{"compound": "cubic Cu3AgCl4", "space_group": "P-43m", "method": "PBEsol", "remark": "without LO-TO splitting", "highest optical phonon frequency at Γ [1/cm]": 244}
{"compound": "tetragonal Fe7Co4Ni3", "space_group": "P4/mmm", "system": "-2.25% [001] uniaxial strain", "method": "PBEsol", "⟨ε⊥⟩ [%]": 0.970}
{"compound": "w-aluminum nitride", "system": "(10-10) in-plane biaxial strain of +1.6%", "method": "GW (G0W0 from PBE)", "calculated E_gap [eV]": 5.5, "lab value": "unstrained AlN (wurtzite, P63mc): band gap 6.2 eV (300 K, direct)"}
{"compound": "trigonal ordered GaSe0.75S0.25", "space_group": "P3m1", "method": "SevenNet-0+D3(BJ) (machine-learned potential)", "remark": "without LO-TO splitting", "highest optical phonon frequency at Γ [1/cm]": 295, "lab value": "GaSe0.75S0.25 (alloy, P-6m2): highest zone-centre phonon 324.9 cm⁻¹ (300 K, Raman scattering)"}
{"compound": "monoclinic ordered Si0.5Ge0.5", "space_group": "Cm", "system": "(010) in-plane biaxial strain of +0.8%", "method": "PBE", "lowest optical-branch frequency at the BZ center (negative for an imaginary mode) [1/cm]": 89.36}
{"compound": "CoB", "space_group": "Pnma", "method": "PBE", "ρ [g/cm^3]": 7.487, "mean nearest-neighbour distance [Å]": 1.961, "lattice parameter a [Å]": 5.160, "cell length b [Å]": 3.061, "lattice constant c [Å]": 3.918, "average nearest-neighbor distance at the 7-coordinate Co site [Å]": 2.112, "lab value": "density 7.25 g/cm³ (orthorhombic), a = 5.25, b = 3.042, c = 3.956 Å (powder X-ray diffraction, on the paper's own axes)"}
{"compound": "tetragonal ordered Si0.5Ge0.5O2", "space_group": "I-4m2", "method": "PBEsol", "E_f [eV/atom]": -2.2}
{"compound": "rhombohedral GaAlO3", "space_group": "R3c", "system": "-0.5% [1-100] uniaxial strain", "method": "HSE06", "calculated minimum direct band gap [eV]": 5.884, "lab value": "GaAlO3 (alloy, R-3c): band gap 6.45 eV (film, XPS energy-loss onset)"}
{"compound": "InGa3O6", "space_group": "Cm", "system": "-2% uniaxial strain along [100]", "method": "PBE", "volume [A^3/atom]": 12}
{"compound": "tetragonal Hf2CN", "space_group": "P4/mmm", "system": "at 8 gigapascals", "method": "PBEsol", "lattice parameter a [Å]": 3.187, "lattice constant c [Å]": 4.505, "ρ [g/cm^3]": 13.90, "mean nearest-neighbour distance [Å]": 2.252, "average nearest-neighbor distance at the 6-coordinate Hf site [Å]": 2.253}
{"compound": "orthorhombic SnZnO2", "space_group": "Aem2", "method": "rev-vdW-DF2", "remark": "doubtful", "direction-averaged hole mass mh (harmonic mean) [m0]": 1.677}
{"compound": "orthorhombic W3ReS8", "space_group": "Pmm2", "system": "+1.2% [001] uniaxial strain", "method": "PBE+D3(BJ)", "d_max from S to its first coordination shell [Å]": 2.449, "⟨ε⊥⟩ [%]": -0.201}
{"compound": "trigonal AlB2P2Sb", "space_group": "P3m1", "method": "PBE", "lowest optical-branch frequency at the BZ center (negative for an imaginary mode) [1/cm]": 96.79}
{"compound": "tetragonal SrPbSnTiO6", "space_group": "I-4", "method": "SevenNet-l3i5 (machine-learned potential)", "remark": "without LO-TO splitting", "highest optical phonon frequency at Γ [1/cm]": 742}
{"compound": "trigonal PbSiN2", "space_group": "P3m1", "method": "PBE+D3(BJ)", "volume [A^3/atom]": 15}
{"compound": "trigonal In2AlSb2As", "space_group": "P3m1", "method": "PBE", "remark": "without LO-TO splitting", "highest optical phonon frequency at Γ [1/cm]": 333}
{"compound": "3R-niobium diselenide", "space_group": "R3m", "method": "optB88-vdW", "calculated E_gap [eV]": 0.0, "lab value": "NbSe2 (trigonal prismatic polymorph): band gap 0 eV (a metal, no gap)"}
{"compound": "monoclinic ordered Ge0.3125Si0.6875", "space_group": "Pm", "system": "(001) in-plane biaxial strain of -1%", "method": "PBE", "direction-averaged hole mass mh (harmonic mean) [m0]": 0.169, "energy relative to the unstrained structure [meV atom⁻¹]": 2.621, "average in-plane stress (tensile positive) [GPa]": -2.011}
{"compound": "tetragonal ordered ZnS0.5Se0.5", "space_group": "P-4m2", "method": "MACE-MPA-0 (machine-learned potential)", "volume [A^3/atom]": 22}
{"compound": "orthorhombic Ta5CrC3N3", "space_group": "Imm2", "method": "PET-OMat-S (machine-learned potential)", "E_f [eV/atom]": -0.6}
{"compound": "MgZnTe2", "space_group": "P3m1", "system": "-1.2% biaxial strain in the (0001) plane", "method": "LDA", "calculated minimum direct band gap [eV]": 1.542}
{"compound": "zinc-blende chromium(II) selenide", "method": "r2SCAN", "remark": "doubtful: it includes the strain energy of another functional's geometry", "E − E(NiAs-type) [meV atom⁻¹]": 154.7}
{"compound": "monoclinic Sc4AsN3", "space_group": "Cm", "method": "r2SCAN", "effective mass of electrons [m0]": 0.88}
{"compound": "rhombohedral ordered LiTa0.5Nb0.5O3", "space_group": "R-3", "method": "PBE+U", "volume [A^3/atom]": 11}